First-principles data

HfNiSn [No. 194] by GGA-PBEsol -> formation enthalpy -0.46 eV/atom
VRu3 [No. 194] by GGA-PBEsol -> formation enthalpy -0.11 eV/atom
Cu3BiSe4 [No. 215] by HSE (remark: doubtful: it includes the strain energy of another functional's geometry) -> formation enthalpy -0.23 eV/atom
TiNb2Mn3 [No. 123] by r2SCAN+rVV10 (remark: doubtful: it includes the strain energy of another functional's geometry) -> formation enthalpy -0.08 eV/atom
LaSc2F3At6 [Cm] by HSE06+D3(BJ) -> formation enthalpy -2.35 eV/atom
MgAgSn2 [No. 123] by PET-OMAD-S (machine-learned potential) -> formation enthalpy -0.07 eV/atom
TiAl3 [No. 194] by LAK -> formation enthalpy -0.35 eV/atom [experiment: TiAl3 (I4/mmm): formation enthalpy -147.7 kJ/mol (298 K, direct reaction calorimetry)]
Ta4Mo5 [No. 164] by r²SCAN -> formation enthalpy -0.20 eV/atom